DFT results

At the r2SCAN+rVV10 level, WI4F2 [C2/m] shows a crystal density of 5.77 g/cc and a cohesive energy of the solid of 3.28 eV atom⁻¹. As measured, KNaTe (Pnma) has a volume of 33.78 Å³/atom (diffraction). According to r2SCAN+rVV10, at 300 K with vibrations, KNaTe [Pnma] has a r2SCAN volume at 300 K including vibrational effects of 34.09 A^3/atom. At the HSE06 level, Ba2Sn [Fm-3m] shows a ΔEf of -0.67 eV atom⁻¹. According to HSE06+D3, BaCuScTe3 [Cmcm] has a cell volume per atom of 27.4 A^3/atom. At the r²SCAN level, Pb2OF2 [P42/nmc] shows a K0 of 34 GPa. According to r²SCAN, ZrTiTc2 [Fm-3m] has a crystal density of 8.61 g/cc, an energy relative to competing phases of 31 meV per atom, a cohesive energy of the solid of 6.16 eV atom⁻¹ and a D(EF) of 0.80 per eV per atom. At the HSE06 level, Cs2Pd3Te4 [Fmmm] shows a computed direct gap Eg^dir of 1.36 eV. According to r²SCAN, MgAu2Al [Fm-3m] has a vF (rms) of 13.89 10⁵ m/s. At the r2SCAN+rVV10 level, SrB6O10 [Cc] shows a crystal density of 2.32 g/cc and a cohesive energy of the solid of 6.70 eV atom⁻¹. According to r2SCAN+rVV10, InC2N3 [Ama2] (remark: without LO-TO splitting) has a highest Γ-point phonon frequency of 2311 cm^-1. According to r²SCAN, TaSb [P-6m2] has an electrical resistivity at 300 K of 29.7 uOhm cm. In experiments on CsBe2(BO3)F2 (R32), the optical gap is 8.23 eV (UV absorption edge). According to r²SCAN, CsBe2(BO3)F2 [R32] has a computed energy band gap of 6.67 eV.